Formula; Space group; System; Theory; Result; expt.
chalcopyrite cadmium germanium phosphide; I-42d; -1.5% strain along [001], no Poisson relaxation; r2SCAN; computed band gap 1.34 eV; unstrained CdGeP2 (I-42d): band gap = 1.8 eV
Zr2PtRuSi2; Pmn21; -; PET-OMAD-S (machine-learned potential); formation enthalpy -1.11 eV per atom; -
strontium zinc oxide (SrZnO2); P3_121; -; vdW-DF-cx; formation enthalpy -2.42 eV per atom; -
ordered Ba0.8Sr0.2Te; R-3m; -; rev-vdW-DF2; Debye temperature ΘD from the average sound velocity 190.6 K; -
HfTaTi3Ir; R3m; -; PBEsol; "density of states within about 0.4 eV of the Fermi energy 0.966 states/eV per atom; maximum phonon frequency at Γ (simulation cell) 395.8 1/cm; Ta2Ti3Ir–Hf2Ti3Ir mixing energy (R-3m endmembers as reference) -0.036 meV atom⁻¹"; -
TaNi5; Cmmm; biaxial ε∥ = -0.75%, (001) plane; PET-OMat-S (machine-learned potential); "total energy per atom referenced to zero strain 1.148 meV atom⁻¹; mean biaxial stress (tension positive) -2.115 GPa"; -
CaScCu2Ge2; P-3m1; -; LDA; formation enthalpy -0.61 eV per atom; -
Ba4Mg2PtAuSn4; Imm2; -; r2SCAN; cell volume per atom 33.3 Å3/atom; -